Simulation summary

At the r2SCAN+rVV10 level, SnPbSi2O8 (Pmmm, No. 47) (on the lattice of SnGeSi2O8) shows a conduction-band effective mass of 0.35 mₑ. At the GGA-PBE level, Ga2BAs3 (P3m1, No. 156) shows a bulk modulus K of 73 GPa. According to GGA-PBEsol, ordered GeS0.5Se0.5 (Pmm2, No. 25) (on the lattice of Sn2SSe) has a mean nearest-neighbour distance of 2.624 Å and a Ge-site bond length averaged over the 6 nearest neighbours of 2.959 Å. At the r2SCAN+rVV10 level, Ag2HN (R3m) (remark: doubtful: it includes the strain energy of another functional's geometry) shows a formation energy per atom of 0.6 eV per atom. At the PET-OMat-S (machine-learned potential) level, TiOs (Pm-3m) (on the lattice of HfOs) (remark: without LO-TO splitting) shows a highest optical phonon frequency at Γ of 131 cm-1. According to PET-OMat-S (machine-learned potential), AuAg2Sb (P3m1) has a modulus of rigidity (Hill average) of 5.51 GPa, a Hill-averaged Young's modulus of 16.15 GPa, a C11 of 88.06 GPa, a C12 of 82.99 GPa, a C13 of 64.34 GPa and a C33 of 127.3 GPa. At the DFT-LDA level, WTi3O8 (Cm, No. 8) (-1.6% biaxial strain in the (001) plane) shows a lattice parameter along the a axis of 9.618 Å, a b of 3.838 Å, a unit cell dimension c of 7.548 Å, a calculated density of 5.855 g cm⁻³, a mean nearest-neighbour distance of 1.908 Å and a min. O–1NN distance of 1.884 Å. At the PET-OMat-S (machine-learned potential) level, RhCo (Pm-3m, No. 221) shows a relative energy E_rel vs. the CuPt-type polymorph of 96.17 meV per atom. According to GGA-PBEsol, Cd2PtZn (P4/mmm, No. 123) has an atomic volume of 17 Å^3/atom. At the GGA-PBE level, Sn2Ge2C (Cm, No. 8) (remark: doubtful) shows a DOS within ~0.2 eV of EF of 0.101 states/eV per atom. According to HSE06@PBE, Zr3GeSi2N8 (Pm, No. 6) has a calculated Eg of 3.0 eV. At the r2SCAN meta-GGA level, NbTi3Si2Ge2 (Pmm2, No. 25) shows a formation energy per atom of -0.4 eV per atom. According to GGA-PBE, HfTa5C6 (P-3m1, No. 164) (remark: doubtful: it includes the strain energy of another functional's geometry) has a formation energy per atom of -0.7 eV per atom. At the PET-OMat-S (machine-learned potential) level, CoCu5Sn6 (P-3m1) (+2% uniaxial strain along [1-100]) shows a strain energy per atom of 1.389 meV per atom and a σ_uniaxial (tensile > 0) of 1.095 GPa. At the DFT-LDA level, GeScSbTe4 (R3m, No. 160) (-0.8% biaxial strain in the (0001) plane) shows an atomic volume of 28 Å^3/atom. According to MACE-MPA-0 (machine-learned potential), Hf2ZrTiO8 (P-42m) (-2% uniaxial strain along [110]) has an atomic volume of 11 Å^3/atom. At the r2SCAN meta-GGA level, ordered Hg0.5Zn0.5Te (P3m1, No. 156) shows a wavenumber of the lowest-lying optical phonon at the Brillouin zone centre (negative if imaginary) of 27.78 cm-1. According to MS2, CuInSn (I4mm) (at 1 GPa) (remark: doubtful) has a DOS within ~0.2 eV of EF of 0.471 states/eV per atom and an average band velocity magnitude at EF of 9.556 10⁵ m/s. At the GW (G0W0 from LDA) level, TlI (Fm-3m) shows a calculated Eg of 3.0 eV. As measured, TlI (Cmcm) has a band gap of 2.79 eV. According to r2SCAN meta-GGA, Ta3Al5 (Pmmm) has a lattice parameter along the a axis of 3.851 Å, a b of 4.058 Å, a unit cell dimension c of 8.242 Å, a calculated density of 8.739 g cm⁻³, a mean nearest-neighbour distance of 2.759 Å and a min. Al–1NN distance of 2.719 Å. According to GGA-PBE, ZrTi3NbN5 (I4mm, No. 107) (+3% biaxial strain in the (001) plane) has a calculated Eg of 0.0 eV. At the MACE-MPA-0 (machine-learned potential) level, Ba3Sn2 (P43212, No. 96) (-1% uniaxial strain along [001]) shows an atomic volume of 40 Å^3/atom. According to GGA-PBEsol, ReMn5Pt2 (Amm2) (-0.8% uniaxial strain along [001]) has an atomic volume of 12 Å^3/atom. At the MACE-MPA-0 (machine-learned potential) level, IrPt7Si8 (Pm, No. 6) (+1.5% biaxial strain in the (100) plane) shows an atomic volume of 15 Å^3/atom. According to r2SCAN+rVV10, InOF (Fddd, No. 70) (+6.75% shear strain between [100] and [010]) has a calculated minimum vertical band gap of 1.982 eV. At the GGA-PBE level, spinel ZnCr2S4 (-0.5% uniaxial strain along [001]) shows an atomic volume of 18 Å^3/atom. Experimentally, unstrained ZnCr2S4 (Fd-3m) has a volume of 17.78 Å³/atom (diffraction). According to GGA-PBE, HfSiO4 (C2, No. 5) has a Hf-site bond length averaged over the 4 nearest neighbours of 1.943 Å. At the GGA-PBE level, rock-salt YN (Fm-3m, No. 225) shows a formation energy per atom of -1.7 eV per atom. Experiment gives it a formation enthalpy of -71.5 kcal/mol (fcc, 298 K). At the GGA-PBE level, In3Sb3P4As2 (Cm, No. 8) shows a calculated density of 4.782 g cm⁻³, a mean nearest-neighbour distance of 2.630 Å, a lattice parameter along the a axis of 12.37 Å, a b of 4.530 Å, a unit cell dimension c of 12.73 Å and a lattice parameter β (conventional cell) of 106.8 degrees. According to PET-OMAD-S (machine-learned potential), Zn4SiGe3N8 (P1) (+2.4% uniaxial strain along [010], other dimensions held) has a strain energy per atom of 4.889 meV per atom and a σ_uniaxial (tensile > 0) of 5.498 GPa. At the PBE+U level, EuLa4Zn2Bi (I4/mcm, No. 140) shows a magnetic moment of 0.9 μ_B/atom. At the GGA-PBE level, ordered MgZr0.5Ti0.5O3 (P4/mmm, No. 123) (at 5 GPa) (remark: without LO-TO splitting) shows a highest optical phonon frequency at Γ of 909 cm-1.